Simulation summary

Compound  Symmetry  System  Method  Remark  Result  experiment
Mg2CoSn  P63/mmc  -1% uniaxial strain along [11-20]  BLYP  -  density of states within about 0.2 eV of the Fermi level 0.547 states/eV per atom  -
BaCO3  Ama2  -  HSE06 hybrid DFT  -  formation energy -2.33 eV per atom  BaCO3 (witherite, Pnma): formation enthalpy = -1202 kJ/mol (298 K)
triclinic In2Ga4NP4As  P1, No. 1  -  r2SCAN meta-GGA  -  hole mass (harmonic mean over directions) 0.227 m_e; highest zone-centre vibration of the computed cell 542.1 cm⁻¹; energy of mixing from In6NP4As and Ga6NP4As in the R3 structure -7.322 meV/atom  -
InAuO2  P63/mmc  -  r2SCAN meta-GGA  -  lowest optical phonon at the zone centre (negative if imaginary) 32.86 cm⁻¹  -
cubic MgCaScIn  F-43m, No. 216  -  r2SCAN+rVV10  -  formation energy -0.32 eV per atom  -
hexagonal Ti6AgSb2  P-62m, No. 189  -  DFT-LDA  -  density of states within about 0.2 eV of the Fermi level 0.911 states/eV per atom  -
tetragonal CaAl2S4  I422, No. 97  -  HSE06 hybrid DFT  -  theoretical band gap 4.62 eV  CaAl2S4 (Fddd): band gap = 4.83 eV (single crystal, 13 K, optical absorption)
rutile-type IrO2  -  -2% [100] uniaxial strain  DFT (PBEsol)  without LO-TO splitting  highest zone-center phonon 756 cm⁻¹  unstrained IrO2 (rutile, P42/mnm): highest zone-centre phonon = 752 cm⁻¹ (A1g, highest of Raman-active modes only, Raman scattering)
trigonal ordered InP0.25As0.25Sb0.5  P3m1, No. 156  -  DFT (PBEsol)  -  volume 30.6 Å³ per atom  -
monoclinic Ag2CdGeSeS3  Cm, No. 8  -  PET-MAD-S 1.6+D3(BJ) (machine-learned potential)  -  volume 23.2 Å³ per atom  -
MgZrIrRh  F-43m  -  r2SCAN meta-GGA  without LO-TO splitting  highest zone-center phonon 301 cm⁻¹  -
rock salt ZnO  Fm-3m, No. 225  +5.4% [110]/[001] shear strain  HSE06 hybrid DFT  -  theoretical band gap 2.58 eV  unstrained ZnO (adamantine, P63mc): band gap = 3.3 eV (300 K)
hexagonal RbZnSb  P63/mmc, No. 194  constrained to the KZnSb lattice  MS2  -  theoretical smallest direct gap 0.716 eV  -
monoclinic ordered Al0.5Ga0.5TaO4  Cm, No. 8  -  DFT (PBEsol)  -  theoretical band gap 4.09 eV  -
rhombohedral NaLaLi2Cl6  R3, No. 146  -  r2SCAN+rVV10  -  hole mass (harmonic mean over directions) 1.669 m_e  -
Sr2Ca2IBr7  Cm  -  r2SCAN+D3(BJ)  without LO-TO splitting  highest zone-center phonon 216 cm⁻¹  -